Within optB86b-vdW, berthierite (FeSb2S4) is found to have a sound velocity, longitudinal of 4.35 km/s, a transverse sound velocity of 2.45 km/s and a Debye temperature (Θ_D) of 298 K. In the lab, it shows a Debye temperature of 247 K (orthorhombic berthierite, ceramic, calorimetric, heat capacity below 6 K). Within revPBE+D3, In2La2BaSe7 (Pbam, orthorhombic) is found to have a theoretical E_gap of 0.8 eV. wolframite-type TaInO4 was studied in HSE06, where its mean atomic volume equals 12 A^3/atom. In experiments on TaInO4 (P2/c), the volume is 11.98 Å³/atom (diffraction). BaTe4O9 (C2/c, monoclinic) was studied in B3LYP, where its high-frequency dielectric constant ε_∞ equals 3.66. Within PBE0, Cs2In2(Te4O10)(TeO3)2 (P-1) is found to have a mean atomic volume of 19 A^3/atom. Experimentally, it has a volume of 17.95 Å³/atom (298 K, diffraction). Pd2LaAs2 (I4/mmm, tetragonal) was studied in HSE06+D3, where its Debye temperature (Θ_D) equals 319 K. Experiment gives it a Debye temperature of 261 K (ThCr2Si2 type, collapsed tetragonal, calorimetric). θ-Al2Cu was studied in optB86b-vdW, where its mean atomic volume equals 15 A^3/atom. Experiment gives Al2Cu (I4/mcm) a volume of 14.96 Å³/atom (diffraction). PbFeO4B (Pnma, orthorhombic) was studied in PBE+U, where its mean atomic volume equals 13 A^3/atom. As measured, PbFeO4B (Pnma) has a volume of 12.39 Å³/atom (293 K, diffraction). Within r2SCAN+D3, yellow InCl is found to have a mean atomic volume of 28 A^3/atom. Experiment gives it a volume of 29.56 Å³/atom (diffraction). Within DD-r2SCANH with spin-orbit coupling, rhombohedral CsGeCl3 (R3m, rhombohedral) (based on the r²SCAN-rVV10 crystal structure) is found to have a theoretical direct band gap of 3.23 eV. rock-salt NdN was studied in HSE06, where its a-axis lattice constant equals 5.145 Å. Experimentally, it has a = 5.132 Å (B1). orthorhombic IrV was studied in r2SCANh, where its a-axis lattice constant equals 5.726 Å, its b-axis length equals 6.741 Å and its lattice parameter c equals 2.815 Å. In the lab, it shows a = 5.791, b = 6.756, c = 2.796 Å (diffraction, on the paper's own axes). Within PBEsol, 1T-NiTe2 (P-3m1) is found to have a mean atomic volume of 22 A^3/atom. Measurements on it find a volume of 22.94 Å³/atom (diffraction). Within PBEsol, Bi3TeO9B (P63, hexagonal) is found to have a formation energy of -1.5 eV atom⁻¹. zinc-blende ZnS (F-43m, cubic) was studied in B3LYP, where its static k value equals 9. Experimentally, it has a static permittivity of 8.9 (300 K, oscillator fit to infrared reflectivity). In2Eu3P4 (Pnnm, orthorhombic) was studied in PBEsol, where its local spin moment on Eu equals 6.68 μB. fcc Sr was studied in revPBE, where its stiffness matrix element C33 equals 13.7 GPa, its stiffness matrix element C44 equals 9.1 GPa and its stiffness matrix element C66 equals 9.1 GPa. As measured, it has a C44 of 9.9 GPa (from measured phonon spectra). Within LAK, AuBe5-type ZrNi5 (F-43m) is found to have a mean atomic volume of 13 A^3/atom. vacancy-ordered double perovskite Rb2TeBr6 (Fm-3m) was studied in rVV10, where its a-axis lattice constant equals 10.764 Å. In the lab, it shows a = 10.713 Å (X-ray diffraction). Within PBE, BaHgSe2 (Pmc21) is found to have an a-axis lattice constant of 4.434 Å, a b-axis length of 15.140 Å and a lattice parameter c of 7.717 Å. In the lab, it shows a = 4.358, b = 14.881, c = 7.59 Å (153 K, diffraction, on the paper's own axes). PbVO3Cl (Pnma) was studied in B3LYP, where its formation energy equals -2.1 eV atom⁻¹. HfAu2 (I4/mmm) was studied in vdW-DF2, where its formation energy equals -0.5 eV atom⁻¹. Within r2SCANh, double hexagonal close-packed La is found to have a bulk elastic modulus of 24 GPa. In experiments on it, the bulk modulus is 28 GPa (hexagonal). Within SCAN, tetragonal Na3PS4 (P-421c, tetragonal) is found to have a formation energy of -1.1 eV atom⁻¹. BiTeI (P3m1) was studied in PBEsol, where its formation energy equals -0.3 eV atom⁻¹. Experimentally, BiTeI (P3m1) has a formation enthalpy of -82.58 kJ/mol (298 K, EMF data of Aliev and Babanly 2008). BiSeI (Pnma) was studied in revPBE+D3, where its formation energy equals -0.4 eV atom⁻¹. As measured, it has a formation enthalpy of -102.4 kJ/mol (powder, 298 K, EMF with an ionic-liquid electrolyte). Mg3SrSiN4 (I41/a, tetragonal) was studied in B3LYP, where its mean atomic volume equals 13 A^3/atom. In experiments on it, the volume is 12.40 Å³/atom (293 K, diffraction). B2 ScIr (Pm-3m) was studied in PBEsol, where its formation energy equals -1.0 eV atom⁻¹. As measured, it has a formation enthalpy of -180 kJ/mol (give or take 0.031, by direct synthesis calorimetry). Within BEEF-vdW, orthorhombic I is found to have a sound velocity, longitudinal of 1.66 km/s, a transverse sound velocity of 0.982 km/s and a Debye temperature (Θ_D) of 76.4 K. Experiment gives I (Cmce) a Debye temperature of 106 K (measured at about half the Debye temperature). Within RPBE, vacancy-ordered double perovskite Cs2TeBr6 (Fm-3m) is found to have a mean atomic volume of 47 A^3/atom. As measured, it has a volume of 35.71 Å³/atom (diffraction). rock-salt LaSb (Fm-3m, cubic) was studied in r2SCAN0, where its formation energy equals -1.7 eV atom⁻¹. When it is measured, the formation enthalpy is -1.353 eV/atom (300 K, direct-reaction isoperibol calorimetry). Within MS2, alpha-Cr is found to have a bulk elastic modulus of 155 GPa. When it is measured, the bulk modulus is 160.2 GPa.